According to r²SCANh, Na4CoO4 (P-421c) has a magnetic moment of 0.56 μ_B/atom.
At the DFT (PBE) level, VCr2Si6 (Immm) shows a cell volume per atom of 12.2 A^3/atom.
At the r²SCAN+rVV10 level, Hf3Te2S2Br4 (C2/m, monoclinic) shows a computed band gap of 0.22 eV.
According to DFT (PBE), CsS (Immm, orthorhombic) has a cell volume per atom of 44.1 A^3/atom. Experimentally, CsS (Immm) has a volume of 43.97 Å³/atom (diffraction).
At the DFT (PBE) level, Fe3Ti3SiAs2 (P-62m, hexagonal) shows a formation energy of -0.74 eV atom⁻¹.
According to DFT (PBE), SnBa (Cmcm, orthorhombic) has a mass density of 5.28 g/cm³, a decomposition energy ΔE_d (compound minus competing phases) of -53 meV per atom, a crystal binding energy relative to isolated atoms of 3.24 eV atom⁻¹ and a N(E_F) of 0.35 per eV per atom.
At the DFT (r2SCAN) level, stephanite (Ag5SbS4) shows a mass density of 6.17 g/cm³, a decomposition energy ΔE_d (compound minus competing phases) of 8 meV per atom and a crystal binding energy relative to isolated atoms of 3.05 eV atom⁻¹. Experimentally, it has a density of 6.2 g/cm³ (stephanite, specific gravity of mineral).
At the DFT (r2SCAN) level, Gd4C2H2Se (R3m, rhombohedral) (remark: the magnetic order is undecided) shows a highest magnetic moment on any atom of 6.96 μ_B, a J_s of 1.08 T and an energy change from FM to the most stable non-FM ordering of -1 meV per magnetic atom.
According to r²SCAN+rVV10, TiTl3Te5 (P63/mcm, hexagonal) has a mass density of 7.68 g/cm³, a decomposition energy ΔE_d (compound minus competing phases) of 61 meV per atom, a crystal binding energy relative to isolated atoms of 3.12 eV atom⁻¹ and a N(E_F) of 0.75 per eV per atom.
According to DFT (r2SCAN), KIO3 (R3) has a magnetic moment of 0.00 μ_B/atom.
At the DFT (r2SCAN) level, BaCu4As2 (R-3m) shows a formation energy of -0.40 eV atom⁻¹.
According to hybrid DFT (HSE06), ZnCa3Si5O14 (P321, trigonal) has a cell volume per atom of 11.5 A^3/atom.
At the r²SCAN linear response level, Fe2BaOS2 (Pmmn, orthorhombic) (transition: Néel) shows a linear-response Curie–Weiss temperature Θ_CW of -895 K, a spin-wave bandwidth (linear response) of 126 meV and a spin-wave velocity (linear response) of 45.6 km s⁻¹.
At the DFT (r2SCAN) level, Sr2BN5 (P2/m, monoclinic) shows a formation energy of -0.73 eV atom⁻¹.
At the an independent-particle absorption spectrum (r²SCAN, shifted to HSE06's gap) level, GePO2F5 (C2, monoclinic) (gap: HSE06, wavelength: 589, thickness: 500) shows a computed optical absorption edge minus bandgap of 0.19 eV, a spread in the absorption edge across light polarizations of 0.67 eV, an α(589 nm) of 0.00 per μm, a theoretical maximum solar cell efficiency for a film 500 nm thick of 0.0 %, an optical constant n at 589 nm of 1.42 and a birefringence at 589 nm of 0.037.
At the DFT (PBE) level, Sr2TeO5 (C2/m, monoclinic) shows a mass density of 5.56 g/cm³ and a crystal binding energy relative to isolated atoms of 4.73 eV atom⁻¹.
According to DD-r²SCANH with spin-orbit coupling, CdTl4I6 (P4/mnc, tetragonal) has a computed band gap of 2.74 eV. Measurements on it find a band gap of 2.8 eV.
According to DFT (r2SCAN), MoScLa2O6 (R-3, rhombohedral) has a computed E_g^dir of 1.67 eV.
According to r²SCAN+U, FeCoSr2O6 (I4/mmm, tetragonal) has a highest magnetic moment on any atom of 3.29 μ_B, a J_s of 0.72 T, a magnitude of the spin polarisation P at the Fermi energy of 65 % and an energy change from FM to the most stable non-FM ordering of 73.2 meV per magnetic atom. Experiment gives SrFe0.5Co0.5O3 (alloy, Pm-3m) a saturation moment per atom of 0.604 μB.
At the r²SCAN+rVV10 level, Na2Y2Sb2O (I4/mmm) shows a computed band gap of 0.00 eV.
According to DFT (r²SCAN), CaMn2O4 (I41/amd) (start: r²SCAN) has an E_g (r2SCAN starting point of G0W0) of 1.61 eV.
According to r²SCANh, MgCd2WO6 (R3) has a formation energy of -2.06 eV atom⁻¹.
At the DFT (r2SCAN) level, Rb2NaRhF6 (Fm-3m) shows a formation energy of -2.66 eV atom⁻¹.
According to DFT (r2SCAN), GaAgLu (P-62m, hexagonal) has a magnetic moment of 0.00 μ_B/atom.